With r2SCAN+rVV10, we obtain for CaMg3Cd2Bi4 (C2/m) a computed least direct gap of 0.16 eV.
With r²SCAN, we obtain for Fe<sub>6</sub>Al<sub>9</sub>Ge (P4mm) a formation energy of -0.18 eV/atom.
Calculations on Ga5TiO4 (P-1) with r²SCAN yield a formation energy of -1.59 eV/atom.
Calculations on CaC<sub>2</sub>As<sub>2</sub> (Pm) with r2SCAN+rVV10 yield a volume of 17.4 Å³/atom.
With r2SCAN+rVV10, we obtain for CdGaAsO (P-1) a density of 5.92 g/cm³, an energy above competing phases of 97 meV/atom and a cohesive energy of 3.50 eV/atom.
Calculations on chalcopyrite BeCN<sub>2</sub> with diffusion Monte Carlo on cohesion (with LDA's fixed nodes, against r2SCAN) yield a correction by diffusion Monte Carlo to the cohesive energy of -0.07 eV per atom.
With r²SCAN, we obtain for BaNb5O8 (P4/m) a formation energy of -2.72 eV/atom.
With r²SCAN, we obtain for Sr<sub>8</sub>Ni<sub>4</sub>O<sub>15</sub> (C2/m) (remark: the magnetic order is undecided) a largest atomic moment of 0.80 μB, a magnetisation of 0.08 T, a size of the spin polarisation at Fermi level of 71 % and a lead of parallel spins over the best other order of 0.0 meV per magnetic atom.
Calculations on BiNbSe<sub>4</sub> (P3) with r2SCAN+rVV10 yield a volume of 26.0 Å³/atom.
With r²SCAN, we obtain for CuCoSe2 (P-42m) a largest atomic moment of 2.29 μB, a magnetisation of 0.00 T, a size of the spin polarisation at Fermi level of 0.00 % and a lead of parallel spins over the best other order of -164 meV per magnetic atom.
With r²SCAN, we obtain for LuYCo<sub>2</sub>C<sub>2</sub> (P-4m2) a formation energy of -0.38 eV/atom.
Calculations on ScGeBO<sub>5</sub> (C2/c) with r²SCAN yield a computed least direct gap of 4.76 eV.
With r2SCAN, by a search for non-collinear orders, we obtain for MnIr4Ga (P-6m2) a net moment with spins free to turn of 0.00 μB per formula unit.
Calculations on the (10-12) surface of CuZr<sub>2</sub>N<sub>3</sub> (P6<sub>3</sub>/mmc) with r²SCAN yield a surface energy of 1.82 J/m2.
Calculations on TaOsIr (Cmcm) with r²SCAN yield a tensile strain at the peak stress of 20 % and an ideal tensile strength along c of 47.3 GPa.
With r2SCAN+U, we obtain for MnFe<sub>3</sub>F<sub>10</sub> (C2/m) a computed band gap of 1.09 eV.
Measurements on AlPO4 (P3121) find a volume of 12.86 Å³/atom (diffraction). With r²SCAN, we obtain for AlPO<sub>4</sub> (I4<sub>1</sub>) a volume of 13.6 Å³/atom.
With r2SCAN+rVV10, we obtain for PtSnSe4 (P2/m) (no spin) a volume of 23.8 Å³/atom.
Calculations on BaLaSbO5 (P21/c) with r²SCAN yield a formation energy of -2.69 eV/atom.
With r²SCAN, we obtain for TiFe<sub>2</sub> (P6<sub>3</sub>/mmc) a density of 6.66 g/cm³, an energy above competing phases of 5 meV/atom, a cohesive energy of 4.88 eV/atom and a states at Fermi level of 0.64 per eV per atom.
With r²SCAN, we obtain for Al<sub>2</sub>WO<sub>5</sub> (Pnnm) a density of 5.59 g/cm³, an energy above competing phases of 90 meV/atom and a cohesive energy of 6.44 eV/atom.
Calculations on TmAl<sub>3</sub>C<sub>3</sub> (P6<sub>3</sub>/mmc) with HSE (remark: 4f levels left out) yield a computed least direct gap of 1.92 eV.
With r2SCAN+U, we obtain for MgBe<sub>4</sub>O<sub>5</sub> (Cmc2<sub>1</sub>) a density of 3.12 g/cm³.
With PBEsol+DMFT at 600 K with a fixed double counting, we obtain for ZrNb2Fe5 (R3m) (double counting: fixed, bands: pbesol, kelvin: 600) a magnetic ions' share of the states at the poorer edge of the gap by DMFT, taken as 0 if there is no gap or a wide band sets it of 0.00 %.